Simulation summary

fluorite-type cobalt disilicide(110) surface (Fm3̄m, no. 225), film thickness 9.4 Å by revPBE => DOS near E_F (about ±0.2 eV) 0.563 states/eV per atom
IrCo₃(110) surface (Cmc2₁, no. 36), film thickness 8.7 Å by GGA-PBE => computed band gap 0.00 eV
1T-tin diselenide (P3̄m1, no. 164), 2D form, 5-layer-thick film by PBE+D3(BJ) => energy of cleavage 0.38 J/m²
LaTeF (P4/nmm, no. 129), Sb replacing Te, 1 out of 8 by LDA (remark: doubtful: the moment doesn't fit the electron count, so bands are partly filled on this k-mesh) => cell spin magnetic moment 0.555 μ_B, maximum site-projected spin moment 0.269 μ_B
InAlN2 (R3m), Pb substituting for Al, 1 in 7 by MACE-MPA-0 (machine-learned potential) => substitutional energy 3.98 eV
Ag2AlGaTe4 (I-4) by MS2 => computed band gap 0.87 eV
rutile tungsten dioxide(100) surface, film thickness 12.4 Å by GGA-PBEsol => DOS near E_F (about ±0.2 eV) 0.334 states/eV per atom
InGaSSe (R3m), sheet, 2 layers by PBE0 => computed E_g^dir 2.768 eV
WMoS₂Te₂ (P3m1, no. 156), Fe replacing W, 1 out of 4 by rev-vdW-DF2 => lattice parameter along the a axis 3.351 angstrom, cell parameter along the c axis 13.02 angstrom, average distance from the dopant site to its 6 nearest neighbors 2.513 angstrom, lattice volume change on a per-atom basis -0.368 %
Ga3PAs2 (Imm2), (100) surface, 6.0 Å film by GGA-PBE => electron affinity (EA) 4.74 eV
Hf2CN (P-3m1) by LDA => lattice parameter along the a axis 3.144 angstrom, cell parameter along the c axis 5.418 angstrom, theoretical density 13.71 g cm⁻³, average nearest-neighbor distance 2.259 angstrom, min. internuclear distance 2.254 angstrom
CrCo2Si (Fm-3m), (110) surface, 3.9 Å film by GGA-PBEsol => net magnetization 0.61 μ_B/atom
MgZn2Si3N6 (P31m) by GGA-PBE => formation energy from the elements -0.56 eV per atom
1T-tin disulfide, 2D form, 2-layer-thick film by HSE06@PBE => VBM depth below vacuum 7.28 eV; vs measured: SnS2 (P-3m1): ionisation energy = 6.44 eV (single crystal, 300 K, slight surface contamination, possible band bending, XPS)
ε-Cu3Sb (Pmmn), (100) surface, 6.4 Å film by r²SCAN => work function φ 4.55 eV
CoNiB₂(100) surface (Pmn2₁, no. 31), film thickness 4.5 Å by GGA-PBEsol => surface energy σ 3.15 J/m²
Ge₂Si₃C₃Sn₂ (Cm, no. 8), neutral Li interstitial, 30-atom host supercell by GGA-PBEsol => largest atomic shift in the host crystal 0.127 angstrom
K (Im-3m), (111) surface, 12.0 Å film by GGA-PBEsol => work function φ 2.18 eV; vs measured: K (Im-3m): work function = 2.3 eV
FeCo₂NiPd₄ (Pm, no. 6) by GGA-PBEsol => V/N 12.8 A^3/atom
Sn2CGe (R3m), (11-20) surface, 5.8 Å film by MACE-MPA-0 (machine-learned potential) => surface energy σ 0.32 J/m²
FeB-type titanium monosilicide by GGA-PBEsol => DOS near E_F (about ±0.2 eV) 0.314 states/eV per atom
B₂NP, (112̄0) thin film, ~7 Å thick, indexed on the ordered crystal's axes, outermost P replaced by As by HSE06@PBE => VBM depth below vacuum 5.23 eV
Pb₃Sn(0001) surface (P6₃/mmc, no. 194), film thickness 5.6 Å by PW91 => computed band gap 0.00 eV
HfRhSi (P6̄2m, no. 189) by PET-MAD-S 1.6 (machine-learned potential) => VRH shear modulus G 99.84 GPa, Young's modulus (Voigt–Reuss–Hill average) 253.0 GPa, elastic stiffness constant C11 325.5 GPa, elastic stiffness constant C12 102.4 GPa, elastic stiffness constant C13 130.1 GPa, elastic stiffness constant C33 255.7 GPa